{"compound": "InGa2As3", "space_group": "Imm2", "system": "at 2 GPa", "method": "HSE06 hybrid DFT", "calculated direct gap Eg,dir [eV]": 1.155}
{"compound": "orthorhombic W2MoSi6", "space_group": "C222", "system": "under biaxial strain of -0.5% in the (001) plane", "method": "PET-OMAD-S+D3(BJ) (machine-learned potential)", "remark": "without LO-TO splitting", "highest phonon wavenumber at q = 0 (without LO–TO splitting) [1/cm]": 432}
{"compound": "monoclinic Pb6HgZnSe8", "space_group": "P2/m", "system": "under biaxial strain of +1.2% in the (001) plane", "method": "MACE-MPA-0 (machine-learned potential)", "E(ε) − E(0) [meV/atom]": 1.051, "direction-averaged in-plane stress σip (positive for tension) [GPa]": 0.464}
{"compound": "WSe2", "system": "sheet", "method": "DFT (PBEsol)", "work function [eV]": 4.36}
{"compound": "orthorhombic TiZrO4", "space_group": "Cmmm", "method": "DFT-LDA", "calculated direct gap Eg,dir [eV]": 2.225, "expt.": "TiZrO4 (alloy, Pbcn): band gap 3.65 eV (diffuse reflectance at room temperature)"}
{"compound": "NbN", "space_group": "I41md", "method": "r2SCAN meta-GGA", "elastic constant C33 [GPa]": 646.0, "elastic constant C44 [GPa]": 221.0, "ν_VRH": 0.203, "longitudinal wave velocity of the polycrystalline aggregate [km s⁻¹]": 8.974, "aggregate shear-wave velocity VS [km s⁻¹]": 5.475, "θD from elastic constants [K]": 812.7, "expt.": "NbN (hexagonal epsilon-NbN, P63/mmc): Poisson's ratio 0.272 (ceramic, 300 K, ultrasonic interferometry), longitudinal speed of sound 8.77 km/s (ceramic, 300 K, ultrasonic interferometry), transverse speed of sound 4.91 km/s (ceramic, 300 K, ultrasonic interferometry), Debye temperature 738 K (ceramic, 300 K, from elastic constants, ultrasonic interferometry)"}
{"compound": "monoclinic CdZn3Se2Te2", "space_group": "Pm", "method": "Stillinger-Weber (force field)", "K0 [GPa]": 65}
{"compound": "hexagonal Mn2SSe", "space_group": "P-6m2", "method": "HSE03", "net magnetic moment μ [μ_B/atom]": 0.00}
{"compound": "PdAu", "space_group": "R-3m", "method": "DFT (PBE)", "V/N [Å³ per atom]": 16.7}
{"compound": "monoclinic TaV3Si3Ge", "space_group": "Pm", "method": "DFT (PBEsol)", "remark": "doubtful: the cells may differ in a second way, such as a distortion that only some of them made, so their differences needn't come from the stated change", "density of electronic states g(E) within roughly 0.2 eV on either side of the Fermi level [states/eV per atom]": 0.552}
{"compound": "trigonal WMoSe2Te2", "space_group": "P3m1", "system": "under biaxial strain of -1% in the (0001) plane", "method": "MS2", "hole conductivity effective mass (directional harmonic mean) [m₀]": 1.337}
{"compound": "NiAs-type CrTe", "space_group": "P63/mmc", "system": "-1% uniaxial strain along [11-20]", "method": "DFT (PBEsol)", "V/N [Å³ per atom]": 20.9, "expt.": "unstrained CrTe (P63/mmc): volume 21.31 Å³/atom (diffraction)"}
{"compound": "rhombohedral CoCrO3", "space_group": "R32", "method": "DFT (PBE)", "crystal density [g cm⁻³]": 5.726, "avg. NN distance rNN [Å]": 1.938, "unit-cell edge length a [Å]": 4.886, "lattice parameter c [Å]": 13.37, "average distance from the Co site to its 6 nearest neighbors [Å]": 1.941}
{"compound": "orthorhombic CsCdI2Br", "space_group": "Pmmm", "system": "+2.4% uniaxial deformation along [010]", "method": "PET-MAD-S 1.6 (machine-learned potential)", "E(ε) − E(0) [meV/atom]": 2.550, "uniaxial stress σ (positive in tension) [GPa]": 0.843}
{"compound": "MnNi3F8", "space_group": "P2/m", "method": "PET-OMat-S (machine-learned potential)", "arithmetic mean of the Voigt and Reuss shear moduli [GPa]": 39.90, "Young's modulus E in the Hill approximation [GPa]": 105.7}
{"compound": "Cu2GaAlO4", "space_group": "P-6m2", "method": "DFT (PBE)", "V/N [Å³ per atom]": 10.8}
{"compound": "monoclinic Ge3SiO8", "space_group": "P2", "system": "under biaxial strain of -0.5% in the (001) plane", "method": "r2SCAN meta-GGA", "V/N [Å³ per atom]": 8.7}
{"compound": "Ge3SiC2", "space_group": "P3m1", "method": "rev-vdW-DF2", "ΔEf [eV atom⁻¹]": 0.34}
{"compound": "monoclinic Ba3Sn2As4", "space_group": "P2_1/c", "system": "+1.2% uniaxial deformation along [001]", "method": "DFT (PBEsol)", "calculated band gap [eV]": 0.61}
{"compound": "FeBiSbTe4", "system": "sheet", "method": "HSEsol", "calculated band gap [eV]": 0.00}
{"compound": "ZrGeO4", "space_group": "P4/nbm", "method": "DFT (PBEsol)", "average electron effective mass [m₀]": 1.00}
{"compound": "cubic NbMn2Al", "space_group": "Fm-3m", "system": "spin-polarized, FM", "method": "r2SCAN+rVV10", "density of electronic states g(E) within roughly 0.4 eV on either side of the Fermi level [states/eV per atom]": 0.667, "spin polarisation near the Fermi level [%]": 13.35, "largest local magnetic moment (spin contribution) [Bohr magnetons]": 2.748}
{"compound": "hexagonal GeSi3", "space_group": "P-6m2", "system": "under biaxial strain of -0.75% in the (11-20) plane", "method": "Tersoff (force field)", "E(ε) − E(0) [meV/atom]": 1.385, "direction-averaged in-plane stress σip (positive for tension) [GPa]": -1.447}
{"compound": "trigonal GdScO3", "space_group": "P3m1", "method": "HSE06 hybrid DFT", "net magnetic moment μ [μ_B/atom]": 1.40}
{"compound": "monoclinic Ge3Sn", "space_group": "P2_1/m", "system": "+1.6% (001) biaxial strain, out-of-plane dimension fixed", "method": "r2SCAN meta-GGA", "avg. NN distance rNN [Å]": 2.552, "shortest Sn–neighbor distance in the first coordination shell [Å]": 2.605, "longest Sn–neighbour distance in the first coordination sphere [Å]": 2.743}
{"compound": "rhombohedral TiCr3O6", "space_group": "R3", "method": "MACE-MPA-0 (machine-learned potential)", "V/N [Å³ per atom]": 10.7}
{"compound": "trigonal GaAlPAs", "space_group": "P3m1", "system": "under biaxial strain of +1% in the (0001) plane", "method": "PET-OMat-S (machine-learned potential)", "V/N [Å³ per atom]": 22.6}
{"compound": "PbO", "system": "freestanding sheet", "method": "DFT (PBE)", "electron affinity (EA) [eV]": 2.04}
{"compound": "cubic SrLaZnTaO6", "space_group": "F-43m", "method": "HSE06@PBE", "calculated band gap [eV]": 5.36}
{"compound": "BaSnTi2O6", "space_group": "Imm2", "method": "DFT (PBE)", "average electron effective mass [m₀]": 0.90}
{"compound": "tetragonal HfZrO4", "space_group": "I4_1/a", "system": "+1% uniaxial deformation along [001]", "method": "DFT (PBE)", "remark": "doubtful", "hole conductivity effective mass (directional harmonic mean) [m₀]": 1.311}
{"compound": "tetragonal ZnSnO2", "space_group": "P4/nmm", "method": "SevenNet-l3i5+D3(BJ) (machine-learned potential)", "ΔEf [eV atom⁻¹]": -1.20}